Computed values

With r2SCAN+D3(BJ), we obtain for sodium tantalum oxide (Na₇TaO₆) in R3 (remark: doubtful: it includes the strain energy of another functional's geometry) an E_form of -2.00 eV/atom.
Calculations on intermetallic SrCaRh₄Sn₄ in Cmmm (+1.5% uniaxial strain along [001]) with PET-OMAD-S (machine-learned potential) (remark: without LO-TO splitting) yield a highest Γ-point phonon frequency of 230 cm^-1.
Experiment gives unstrained ZnO (wurtzite, P63mc) a band gap of 3.2 eV. Calculations on wurtzite zinc monoxide in P6₃mc (+3% shear strain between [0001] and [11-20]) with HSE06 yield a calculated energy band gap of 2.48 eV.
Calculations on ZnSiAs2 in R3m (-1% biaxial strain in the (11-20) plane) with HSE06 yield a V/N of 21.7 A^3/atom.
Calculations on calcium nickel aluminum silicide (Ca₃NiAl₃Si₂) in P6̄2m with SCAN yield a V/N of 19.4 A^3/atom.
Experiment gives MgTe (P63mc) a volume of 33.00 Å³/atom (diffraction). With r2SCAN+D3(BJ), we obtain for magnesium telluride in R3̄m a V/N of 32.8 A^3/atom.
Calculations on Al1 B1 N2 in R3m (-0.75% uniaxial strain along [0001]) with r2SCAN yield a lattice parameter a of 2.851 Å, a length of lattice vector c of 27.69 Å, a crystallographic density Dx of 3.364 g/cm^3, a mean NN distance of 1.649 Å, a shortest Al–neighbor distance in the first coordination shell of 1.796 Å and a longest Al–neighbour distance in the first coordination sphere of 1.863 Å.
Calculations on LiZr3 in Cmcm with PBEsol (remark: without LO-TO splitting) yield a highest Γ-point phonon frequency of 358 cm^-1.
Calculations on Ag2 At6 Hg1 Li3 in P31m with PBEsol yield a D(E) averaged from about 0.4 eV below to about 0.4 eV above EF of 0.217 states/eV per atom.
With HSE06, we obtain for RuPtGaGe in F-43m a calculated energy band gap of 0.00 eV.
In the lab, Al0.5In0.5N (alloy, wurtzite, P63mc) shows an optical gap of 2.56 eV (film, sputtered on sapphire, degenerate n-type 10^20-10^21 cm-3, Burstein-Moss shifted). With DSH, we obtain for InAlN2 in R-3m (+1.2% biaxial strain in the (0001) plane) a calculated energy band gap of 2.90 eV.
With mBEEF, we obtain for iron tantalum germanide (Fe₂TaGe) in Fm3̄m a V/N of 12.5 A^3/atom.
With rVV10, we obtain for S3 Se3 Sn1 W2 in Cm (+0.8% biaxial strain in the (001) plane) (remark: doubtful: the gap is so narrow that the bands may be crossed or inverted) a calculated energy band gap of 0.10 eV.
With RPA@r2SCAN, we obtain for NiAg2Sn2 in P-6m2 an E_form of -0.06 eV/atom.
With PBEsol, we obtain for Ge1 Hf2 N4 in I4̄2d (-1.2% uniaxial strain along [001]) a strain energy of 1.461 meV atom⁻¹ and a uniaxial stress (tension positive) of -3.131 GPa.
With OFR2, we obtain for calcium gallium oxide (Ca₃GaO) in Pm3̄m a D(E) averaged from about 0.2 eV below to about 0.2 eV above EF of 0.695 states/eV per atom.
With LDA, we obtain for intermetallic VZn₃ in Pm3̄m a D(E) averaged from about 0.2 eV below to about 0.2 eV above EF of 0.490 states/eV per atom and an average band velocity magnitude at EF of 3.668 10⁵ m/s.
Calculations on CeNI in P4/nmm with rVV10 yield a lowest Γ-point phonon frequency excluding acoustic modes (imaginary reported as negative) of 58.06 cm^-1.
With PBEsol, we obtain for intermetallic MgPd₂ in Fd3̄m a B0 of 132 GPa.
With GFN1-xTB (tight binding), we obtain for rock-salt indium monophosphide (-2.25% uniaxial strain along [111]) a strain energy of 2.417 meV atom⁻¹ and a uniaxial stress (tension positive) of -1.714 GPa.
Calculations on nickel molybdenum phosphide (NiMoP₂) in P6₃/mmc with PBEsol+DMFT yield a calculated energy band gap of 0.00 eV.
Calculations on intermetallic LaZr₂Ir₂ in I4/mmm (at 3 GPa) with PBEsol yield a lowest Γ-point phonon frequency excluding acoustic modes (imaginary reported as negative) of 80.72 cm^-1.
With HSE06, we obtain for Ag3 F1 O4 S1 in P4̄3m (-2% uniaxial strain along [110]) a calculated energy band gap of 2.59 eV.
With BEEF-vdW, we obtain for HfAlC2 in P4/mmm a D(E) averaged from about 0.2 eV below to about 0.2 eV above EF of 0.607 states/eV per atom and an average band velocity magnitude at EF of 4.395 10⁵ m/s.
With GW (G0W0@r2SCAN), we obtain for Al1 As1 Se1 Zn1 in R3m (-1.5% biaxial strain in the (0001) plane) a calculated min. direct gap of 2.723 eV.
Calculations on Al4 P3 Sb2 Sc1 in P1 with PBEsol yield a hole eff. mass (directional harmonic avg.) of 0.517 mₑ, a Voigt–Reuss–Hill shear modulus of 21.97 GPa, a VRH Young's modulus of 59.17 GPa, a maximum phonon frequency at Γ (simulation cell) of 415.6 cm^-1, a ScAl₄P₅–ScAl₄Sb₅ mixing energy (I4̄ endmembers as reference) of 26.65 meV atom⁻¹ and a ν (Hill average) of 0.347.
Calculations on Cd2HgSeTe2 in P1 with PBEsol0 yield a V/N of 31.8 A^3/atom.
With r2SCAN, we obtain for Al1 As1 Ga3 N3 in Pm a V/N of 13.7 A^3/atom.
Calculations on cadmium magnesium zinc telluride (CdMgZn₂Te₄) in I4̄ with LDA yield an effective mass of electrons of 0.09 mₑ.
Calculations on CaAgI5Br in P1 with HSE12s yield a D(E) averaged from about 0.2 eV below to about 0.2 eV above EF of 0.346 states/eV per atom.
With PET-OMAD-S (machine-learned potential), we obtain for Hg8 Se5 Te3 in P3m1 a Voigt–Reuss–Hill shear modulus of 12.20 GPa, a VRH Young's modulus of 33.58 GPa, a C11 of 62.02 GPa, a C12 of 41.04 GPa, a C13 of 31.41 GPa and a C33 of 76.53 GPa.
With PBEsol, we obtain for intermetallic MgCdInBi in Pmmm a D(E) averaged from about 0.2 eV below to about 0.2 eV above EF of 0.412 states/eV per atom and an average band velocity magnitude at EF of 9.388 10⁵ m/s.